MgZn2O3 [Imm2] (at 15 GPa) was studied in vdW-DF-cx, where its mean atomic volume equals 11.0 Å3/atom. Within CHGNet 0.3.0 (machine-learned potential), LiTiWO5 [Amm2] (+0.75% uniaxial strain along [001]) is found to have a mean atomic volume of 12.1 Å3/atom. InAl4Sb5 [R3m] was studied in PET-OMAD-S (machine-learned potential), where its mean atomic volume equals 30.1 Å3/atom. Within PBE, YNbO4 [P2/c] (started as Pc) is found to have a mean atomic volume of 12.5 Å3/atom. In experiments on YNbO4 (C2/c), the volume is 12.22 Å³/atom (diffraction). Cd7ZnS4Te4 [R3m] was studied in PBE, where its mean atomic volume equals 29.6 Å3/atom. C15 CaAl2 (+2% biaxial strain in the (001) plane) was studied in LDA, where its mean atomic volume equals 20.7 Å3/atom. Experimentally, unstrained CaAl2 (Fd-3m) has a volume of 21.49 Å³/atom (diffraction). Within MACE-MPA-0 (machine-learned potential), MgZnO2 [P3m1] is found to have a mean atomic volume of 12.3 Å3/atom. Within PBEsol, Cs2AgAsBr6 [P4/mmm] is found to have a mean atomic volume of 31.7 Å3/atom. Er2Fe8Co13B6 [Fm-3m] was studied in PBE, where its mean atomic volume equals 10.6 Å3/atom. Al4Te2SeS [P3m1] (at 1 GPa) was studied in PET-OMat-S+D3(BJ) (machine-learned potential), where its mean atomic volume equals 25.7 Å3/atom. Within PBEsol, NaY3S3TeSe [P-6] is found to have a mean atomic volume of 37.4 Å3/atom. Within EAM (force field), TiTaAl6 [Cmmm] is found to have a mean atomic volume of 16.8 Å3/atom.